Calculated properties

Crystal  Symmetry  Method  Average volume per atom [Å3/atom]  experimental value
Y₇N₆F₂  R3̄m  r²SCAN+rVV10  14.3  -
MgPtTe  F-43m  DFT-r2SCAN  21.4  -
Rb2Na12Sr3Te10  R-3m  vdW-DF-cx  34.8  -
Rb₂CeO₃  C2/m  DFT-r2SCAN  19.2  -
γ′-TiCo₃  -  DFT-PBEsol  11.0  volume 11.80 Å³/atom (diffraction)
SnSeS  R3m  HSE06+D3  23.6  -
Pt₅Cd₂AlSi₇  C2/c  DFT-r2SCAN  16.9  -
Lu5Co4Ge10  P4/mbm  DFT-r2SCAN  17.0  -
Gd5Si3  P63/mcm  DFT-r2SCAN  25.6  volume 25.19 Å³/atom (diffraction)
CsHfReN₄  R3̄m  DFT-r2SCAN  22.5  -
KCu₆O₈  I4/mmm  DFT-r2SCAN  14.9  -
Sr₆AlZr₂Ge₂TaO₁₈  I4/m  DFT-r2SCAN  12.2  -
FeSi₂₂O₄₄(AsO₄)  P1  DFT-r2SCAN  12.8  -
Ni₃SnGe  Pmma  DFT-r2SCAN  13.7  -
terbium pyrogermanate  P1  r²SCAN+rVV10  12.6  Tb2Ge2O7 (P41212): volume 13.32 Å³/atom (diffraction)
CsPb₂₆Se₂₆F  Fm3̄m  HSEsol  28.4  -
YAG (YAG)  -  DFT-r2SCAN  10.8  volume 10.83 Å³/atom (diffraction)
Rb₂HfSI₄  P4/mmm  r²SCAN+rVV10  40.6  -
Ta7Fe6  R-3m  DFT-r2SCAN  14.8  -
Ra₂CeOsO₆  Fm3̄m  r²SCAN+U  15.6  -
Y₆IrAl  Pmc2₁  DFT-r2SCAN  28.6  -
Y₇Cu₁₆GaO₃₂  P2  DFT-HSE06  10.7  -
BiInO₂F₂  P2₁/c  DFT-HSE06  13.7  -
Zr₆C₃Bi₂H₄  R3̄m  DFT-r2SCAN  14.9  -